Calculated properties

* Ti2Ag in I4/mmm, at 1.5 GPa: PBE+D2 calculated E_gap 0.00 eV
* CdPbS2 in No. 59: HSE06@PBE calculated E_gap 1.27 eV
* Sr2ZrRuO6 in No. 12, +1.5% uniaxial strain along [100], other dimensions held: PBE calculated E_gap 0.00 eV
* alpha-LiGaO2: GW (G₀W₀@PBEsol) calculated E_gap 6.66 eV; vs experiment: LiGaO2 (orthorhombic, Pna21): band gap 5.6 eV
* InScAl2N4 in No. 111, on the lattice of InGaAl2N4: PW91 calculated E_gap 2.48 eV
* GaAlN2 in No. 31: HSE06@PBE calculated E_gap 4.03 eV
* Fe2Co2N in No. 123, at 7.5 GPa: optB88-vdW calculated E_gap 0.00 eV
* Mo in P63/mmc: PBEsol calculated E_gap 0.00 eV; vs experiment: Mo (phase not stated): band gap 0 eV (a metal, no gap)
* elpasolite Cs2NaScBr6 in Fm-3m: HSE06 calculated E_gap 4.62 eV
* ZrSi2CGe2 in No. 44: PBE calculated E_gap 0.00 eV
* La2MoN2O2 in No. 187: LAK calculated E_gap 0.00 eV
* Hf2Se3Te in No. 8, P3m1 order: PBE0 calculated E_gap 0.00 eV
* MgZn2O3 in No. 8, Cm order with 44% unlike pairs: PBEsol calculated E_gap 1.38 eV; vs experiment: MgZn2O3 (alloy, P63mc): band gap 3.99 eV (film, optical transmission)
* Al4PAs3 in Pmm2, +2% biaxial strain in the (001) plane: HSE06@PBE calculated E_gap 1.88 eV
* antifluorite Li2O, +3.6% biaxial strain in the (110) plane, other dimensions held: GW (G₀W₀@PBE) calculated E_gap 7.08 eV; vs experiment: unstrained Li2O (Fm-3m): band gap 8.0 eV
* Cd5Zn3S4Se4 in No. 8: revTPSS calculated E_gap 0.92 eV